compound  space group  case  functional  remark  result  observed
ordered HgSn₀.₅Si₀.₅As₂  I4̄  -  r²SCAN  without LO-TO splitting  highest-frequency Γ mode without LO–TO splitting 360 cm^-1  -
Mn3Sn2Al  Cmmm  -  HSE  not the ground state  lowest optical-branch frequency at the BZ center (negative for an imaginary mode) 64.73 cm^-1  -
ordered K₀.₅Na₀.₅ZnSb  P3̄m1  -  SOGGA  -  Debye temperature ΘD from the average sound velocity 234.7 K  -
ordered AlAs₀.₂Sb₀.₈  R3m  -  MACE-MPA-0 (machine-learned potential)  -  volume per atom 28.5 Å³ per atom  -
La₂S₂Te  Immm  -  r²SCAN  -  computed electronic band gap 2.31 eV  -
NbHf₂Sb  P4/mmm  -  GGA-PBEsol  -  electronic density of states near the Fermi level (within about 0.2 eV) 0.622 states/eV per atom; average Fermi velocity 4.311 10⁵ m/s  -
Pb4SSe3  Pmmm  -  r2SCAN+SOC  -  volume per atom 28.6 Å³ per atom  -
6H-SiC  P63mc  -1% biaxial strain in the (10-10) plane  r²SCAN  -  volume per atom 10.2 Å³ per atom  unstrained SiC (6-layer polytype, P63mc): volume 10.36 Å³/atom (diffraction)
KNa2N9  C2/m  -  evGW0@r2SCAN  -  computed electronic band gap 7.61 eV  -
trirutile Ta₂ZnO₆  -  +3% [001] uniaxial strain, lateral dimensions fixed  r2SCAN+D3(BJ)  -  direction-averaged optical dielectric constant 5.147; long-wavelength index of refraction (isotropic average) 2.269; optical anisotropy Δn (ne − no) 0.088  -
Au₃GeS₄  I4̄2m  -  r2SCAN+SOC  -  volume per atom 21.7 Å³ per atom  -
SnAu₂Mg  Fm3̄m  -  PET-OMat-S (machine-learned potential)  without LO-TO splitting  highest-frequency Γ mode without LO–TO splitting 172 cm^-1  -
MgCdPd3Si  R3m  +1.6% uniaxial strain along [1-100], other dimensions held  HSE  -  computed electronic band gap 0.00 eV  -
In₂AlPd₉  Immm  -  HSE  -  volume per atom 15.5 Å³ per atom  -
PbRb₂Cl₆  P3̄m1  lattice fixed to that of Cs₂PbCl₆  HSE  -  computed electronic band gap 2.73 eV  -
AlB2-type ScB₂  P6/mmm  -  M11-L  -  computed electronic band gap 0.00 eV  band gap 0 eV (a metal, no gap)